First-principles data

When tetragonal CoNi2Be5 (P4/mmm, tetragonal) is calculated with PBEsol, harmonic, the lowest Γ-point optical phonon frequency (PBEsol, negative if imaginary) is 154 1/cm, the PBEsol maximum zone-center phonon frequency without the nonanalytic term is 594 1/cm, the PBEsol-calculated frequency of the lowest-lying cell-doubling phonon (negative for an unstable mode) is 88 1/cm, the most negative phonon frequency (PBEsol, 0 if no imaginary modes) is 0 1/cm, the ω_max (PBEsol phonons) is 602 1/cm and the average phonon wavenumber in GGA-PBEsol is 385 1/cm.
We ran r2SCAN meta-GGA on rhombohedral Ti3Ni7B2 (R-3m, rhombohedral) and found that its largest local moment is 0.74 Bohr magnetons, its μ0M is 0.32 T, its abs(P(EF)) is 46 % and its lowest energy among non-FM spin configurations, referenced to FM is 39 meV per magnetic atom.
When hexagonal Be3NbN3 (P-6m2, hexagonal) is calculated with HSE06, on the structure from r²SCAN, the HSE06 electronic dielectric constant is 8.81.
When monoclinic GeSeS (Pm, monoclinic) is calculated with DD-RSH-CAM with spin-orbit coupling, the calculated E_gap is 1.73 eV.
When tetragonal PaPt2AlSi (P4/nmm, tetragonal) is calculated with r2SCAN meta-GGA, the cell volume per atom is 17.7 Å³/atom.
We ran r²SCAN+rVV10 on monoclinic Al(OH)2F (P2_1/c, monoclinic) and found that its E_form is -2.38 eV atom⁻¹.
We ran DFT (PBE) on cubic PaPt3 (Pm-3m, cubic) and found that its density is 18.46 g/cm³, its energy above the convex hull of competing phases is 160 meV/atom, its cohesive energy per atom is 6.76 eV atom⁻¹ and its D(EF) is 1.80 per eV per atom.
We ran DFT (PBE) on orthorhombic CeTa4B4C (Immm, orthorhombic) and found that its density is 12.19 g/cm³, its energy above the convex hull of competing phases is 178 meV/atom, its cohesive energy per atom is 7.50 eV atom⁻¹ and its D(EF) is 0.44 per eV per atom.
When orthorhombic BaTiS3 (barium titanium sulfide) (C222_1, orthorhombic) is calculated with r2SCAN meta-GGA, the cell volume per atom is 23.3 Å³/atom. In experiments on BaTiS3 (P63/mmc), the volume is 22.92 Å³/atom (diffraction).
We ran derived from diffusion Monte Carlo on cohesion (with LDA's fixed nodes, against r²SCAN) on Be2PH (R-3m) and found that its DMC lowering of the cohesive energy is 0.23 eV atom⁻¹.
We ran HSE06 hybrid DFT on monoclinic SrPa2O6 (C2/c, monoclinic) and found that its E_form is -3.71 eV atom⁻¹.
When tetragonal Rb2MnPdF6 (P4/mmm, tetragonal) is calculated with r²SCAN+U, the E_form is -2.60 eV atom⁻¹.
When orthorhombic Ba2SnTe3 (Imm2, orthorhombic) is calculated with r²SCAN+rVV10, the density is 5.33 g/cm³, the energy above the convex hull of competing phases is 48 meV/atom and the cohesive energy per atom is 4.03 eV atom⁻¹.
When tetragonal ordered LiIn0.5Al0.5S2 (I-4, tetragonal) (wavelength: 2090) is calculated with crystal optics for second-harmonic generation (r²SCAN+rVV10's bands, shifted to HSE06's gap), the refractive-index anisotropy at 2090 nm is 0.045 and the short-wavelength phase-matching limit of the SHG output is 633 nm.
When trigonal EuGaGe (P-3m1, trigonal) is calculated with r2SCAN meta-GGA, the density is 7.02 g/cm³, the energy above the convex hull of competing phases is 17 meV/atom, the cohesive energy per atom is 3.66 eV atom⁻¹ and the D(EF) is 0.54 per eV per atom.
We ran r2SCAN meta-GGA on cubic CsSrLaWO6 (F-43m, cubic) and found that its cell volume per atom is 16.1 Å³/atom.
When orthorhombic Sr2BiVO6 (Cmc2_1, orthorhombic) is calculated with r2SCAN meta-GGA, the E_form is -2.68 eV atom⁻¹.
We ran DFT (PBE) on delta-zirconium dihydride and found that its density is 5.57 g/cm³, its energy above the convex hull of competing phases is 9 meV/atom, its cohesive energy per atom is 4.14 eV atom⁻¹ and its D(EF) is 0.55 per eV per atom. When ZrH2 (I4/mmm) is measured, the density is 5.6 g/cm³ (298 K) and the cohesive energy is 4.19 eV per atom.
We ran r²SCAN+U on Fe3O2(SO4)2 (P-1) and found that its calculated E_gap is 0.76 eV.
When hexagonal TlTe (thallium monotelluride) (P-62m, hexagonal) is calculated with r²SCAN+rVV10, the calculated E_gap is 0.00 eV.
When monoclinic Cs2NaAsO4 (P2_1/m, monoclinic) is calculated with r2SCAN meta-GGA, the density is 4.60 g/cm³, the energy above the convex hull of competing phases is -24 meV/atom and the cohesive energy per atom is 3.97 eV atom⁻¹.
When monoclinic KGaGeS4 (C2, monoclinic) is calculated with r²SCAN+rVV10, the density is 2.59 g/cm³, the energy above the convex hull of competing phases is 48 meV/atom and the cohesive energy per atom is 3.77 eV atom⁻¹.
We ran HSE06 hybrid DFT on tetragonal Bi2AcO4Cl (P4/mmm, tetragonal) and found that its calculated Eg (direct) is 2.61 eV.
We ran r²SCAN+U on MnU2O6 (Immm) and found that its total magnetic moment per atom is 0.00 Bohr magnetons per atom.
When tetragonal ZrWCo4Ga2 (P4/mmm, tetragonal) is calculated with r2SCAN meta-GGA, the largest local moment is 1.17 Bohr magnetons, the μ0M is 0.44 T, the abs(P(EF)) is 100 % and the lowest energy among non-FM spin configurations, referenced to FM is 111 meV per magnetic atom.
We ran r2SCAN meta-GGA on monoclinic NaScW2O8 (P2, monoclinic) and found that its density is 6.56 g/cm³, its energy above the convex hull of competing phases is 8 meV/atom and its cohesive energy per atom is 6.33 eV atom⁻¹. Experimentally, NaScW2O8 (P2/c) has a density of 6.34 g/cm³ (single crystal).
When trigonal SrZn2P2 (P-3m1, trigonal) is calculated with HSEsol, the cell volume per atom is 20.1 Å³/atom.
We ran r2SCAN meta-GGA on triclinic SiC2F5 (P-1, triclinic) and found that its cell volume per atom is 14.6 Å³/atom.
When rhombohedral NaNbF6 (sodium hexafluoroniobate) (R-3, rhombohedral) is calculated with r2SCAN meta-GGA, the density is 2.87 g/cm³, the energy above the convex hull of competing phases is -61 meV/atom and the cohesive energy per atom is 4.96 eV atom⁻¹.
When cubic ordered Ba0.5Ca0.5TiO3 (Fm-3m, cubic) is calculated with r2SCAN meta-GGA, the total magnetic moment per atom is 0.00 Bohr magnetons per atom.
When cubic ScSi (scandium monosilicide) (Pm-3m, cubic) is calculated with r2SCAN meta-GGA, the cell volume per atom is 18.3 Å³/atom.
We ran r2SCAN meta-GGA on orthorhombic Be2MnO3 (Imm2, orthorhombic) and found that its E_form is -2.54 eV atom⁻¹.